DFT results

* Tl3PrY2Te6 [C2/m]: r2SCAN+rVV10 volume 34.9 Å³/atom
* SrInGaF$_{6}$ [P312, trigonal]: r2SCAN volume 18.2 Å³/atom
* MgPtAgZn [F$\bar{4}$3m, cubic]: r2SCAN volume 15.5 Å³/atom
* Tl$_{2}$AgSbBr$_{6}$ [P2$_{1}$/c, monoclinic]: r2SCAN+rVV10 volume 31.3 Å³/atom
* TiNb$_{2}$ [C2/m, monoclinic]: r2SCAN volume 17.7 Å³/atom
* CsRaP [Pnma, orthorhombic]: r2SCAN+rVV10 volume 40.1 Å³/atom
* Tl$_{2}$CdBr$_{3}$F [Immm, orthorhombic]: r2SCAN+rVV10 volume 28.7 Å³/atom
* Mg$_{2}$AgAl$_{3}$ [P6$_{3}$/mmc, hexagonal]: r2SCAN volume 18.1 Å³/atom
* K$_{2}$LiTiAs$_{2}$ [Ibam, orthorhombic]: r2SCAN+rVV10 volume 25.2 Å³/atom
* ordered PbBr$_{0.5}$Cl$_{1.5}$ [P3m1, trigonal]: r2SCAN+rVV10 volume 31.6 Å³/atom
* Sc3SiSe2 [Immm]: r2SCAN volume 20.5 Å³/atom
* Y2MnCo3 [P63/mmc]: r2SCAN volume 16.4 Å³/atom
* Y2FeZn [P4/mmm]: r2SCAN volume 22.0 Å³/atom
* SnVF$_{5}$ [Immm, orthorhombic]: r2SCAN+U volume 16.2 Å³/atom
* ordered PbSe$_{0.5}$S$_{0.5}$ [R$\bar{3}$m, rhombohedral]: r2SCAN+rVV10 volume 27.6 Å³/atom
* FrLi$_{3}$S$_{2}$ [C2/m, monoclinic]: r2SCAN volume 22.5 Å³/atom
* Sr$_{2}$Pd$_{3}$GaGe$_{4}$ [P$\bar{4}$m2, tetragonal]: r2SCAN volume 19.9 Å³/atom
* NaYbMnS$_{3}$ [P2$_{1}$/m, monoclinic]: r2SCAN volume 20.9 Å³/atom
* C$_{15}$H$_{15}$ClO$_{6}$ [P2$_{1}$, monoclinic]: r2SCAN+rVV10 volume 9.7 Å³/atom
* ScAuGaAl [Pmmm]: r2SCAN volume 17.2 Å³/atom
* Ba$_{4}$In$_{2}$Se$_{2}$S$_{5}$ [P4/mbm, tetragonal]: r2SCAN+rVV10 volume 28.5 Å³/atom
* Fr2RbMoF6 [Fm-3m]: r2SCAN+U volume 21.3 Å³/atom
* Na2SiS3 [P21/c]: r2SCAN volume 22.6 Å³/atom
* MgCdCr$_{4}$O$_{8}$ [F$\bar{4}$3m, cubic]: r2SCAN+U volume 10.9 Å³/atom
* ErCoGa$_{5}$ [P4/mmm, tetragonal]: r2SCAN volume 16.6 Å³/atom
* SrAu$_{2}$Ga [Pnma, orthorhombic]: r2SCAN volume 22.2 Å³/atom
* KB$_{3}$H$_{8}$ [P2$_{1}$/m, monoclinic]: r2SCAN volume 9.8 Å³/atom; vs measured: volume 10.01 Å³/atom (221 K, diffraction)
* RhAg$_{7}$ [Fm$\bar{3}$m, cubic]: r2SCAN volume 16.8 Å³/atom
* SrPdAl4 [Cmcm]: r2SCAN volume 19.8 Å³/atom
* C$_{6}$H$_{3}$N$_{2}$SBr [P$\bar{1}$, triclinic]: r2SCAN+rVV10 volume 12.6 Å³/atom; vs measured: volume 13.04 Å³/atom (293 K, diffraction)
* Mn$_{2}$PtI$_{8}$ [C2/m, monoclinic]: r2SCAN+U+rVV10 volume 37.6 Å³/atom
* BaPbGeS$_{4}$ [P2$_{1}$/m, monoclinic]: r2SCAN+rVV10 volume 26.1 Å³/atom